First-principles data

crystal, symmetry, case, measured, theory, remark, result
BiOF, Fddd, -, "BiOF (E0_1 type, P4/nmm): density = 9.1 g/cm³", r2SCAN, -, calculated density 8.653 g/cc; average nearest-neighbor distance 2.302 Å; unit-cell parameter a 7.993 Å; b-axis lattice constant 8.210 Å; lattice parameter c 11.41 Å; smallest separation between any bismuth atom and another atom 2.243 Å
tetragonal rutile SnO2, -, -1.5% equibiaxial strain in (001), unstrained SnO2 (P42/mnm): volume = 11.92 Å³/atom (diffraction), rigid-ion Morse (force field), -, atomic volume 11.7 Å³/atom
Y3AlO6, Cm, -2.4% biaxial strain in the (001) plane, -, PBEsol, -, me* 0.46 m_0
LiPtVO4, Imma, -, -, r2SCAN, -, largest atomic spin magnetic moment 1.820 μB
Ti4CN3, Cmmm, -0.8% uniaxial strain along [001], -, PBE, -, maximum first-shell bond length around carbon 2.120 Å; mean transverse normal strain 0.182 %
Li6SiWSe8, P-42m, -, -, PET-OMAD-S (machine-learned potential), -, bulk modulus K 9 GPa
cubic perovskite BaTiO3, -, +2.4% equibiaxial strain in (001), "unstrained BaTiO3 (Pm-3m): volume = 13.14 Å³/atom (298 K, diffraction)", CHGNet 0.3.0 (machine-learned potential), -, atomic volume 13.5 Å³/atom
MnNiCl4, Cmmm, -, -, vdW-DF-C09, -, magnetization M 0.50 μB/atom
CuF2, -, sheet, -, PBEsol+U, -, ionization potential 8.85 eV
PtNiSi, F-43m, at 10 GPa, -, PBEsol, -, unit-cell parameter a 5.462 Å; calculated density 11.49 g/cc; average nearest-neighbor distance 2.365 Å; smallest first-neighbour distance of silicon 2.365 Å; maximum first-shell bond length around silicon 2.365 Å; volumetric change -4.475 %
W4SeTe7, Pm, applied [001]–[010] shear of +3.38%, -, PBE+D3(BJ), -, average nearest-neighbor distance 2.715 Å; smallest first-neighbour distance of tungsten 2.628 Å; maximum first-shell bond length around tungsten 2.879 Å
GeO2, P-3m1, -, "GeO2 (rutile, P42/mnm): band gap = 4.68 eV (10 K, optical absorption)", HSE06@PBE, -, calculated electronic band gap 4.71 eV
Rb4GeS4, P-43m, -, -, vdW-DF2, -, hole effective mass mh* harmonically averaged over directions 5.545 m_0
GaAl4P4As, R3m, under 2 GPa, -, PBEsol, -, "softest optical mode frequency at q = 0 (negative if unstable) 54.74 cm⁻¹; orientationally averaged electronic relative permittivity εr,∞ 8.929; n∞ (orientational average) 2.988; birefringence Δn (ne − no) -0.007"
Ge4STe3, Pm, "ε_[001] = -1%, uniaxial", -, rev-vdW-DF2, -, atomic volume 26.1 Å³/atom
BaCuGaH6, F-43m, -, -, revTPSS, doubtful: it includes the strain energy of another functional's geometry, heat of formation -0.02 eV per atom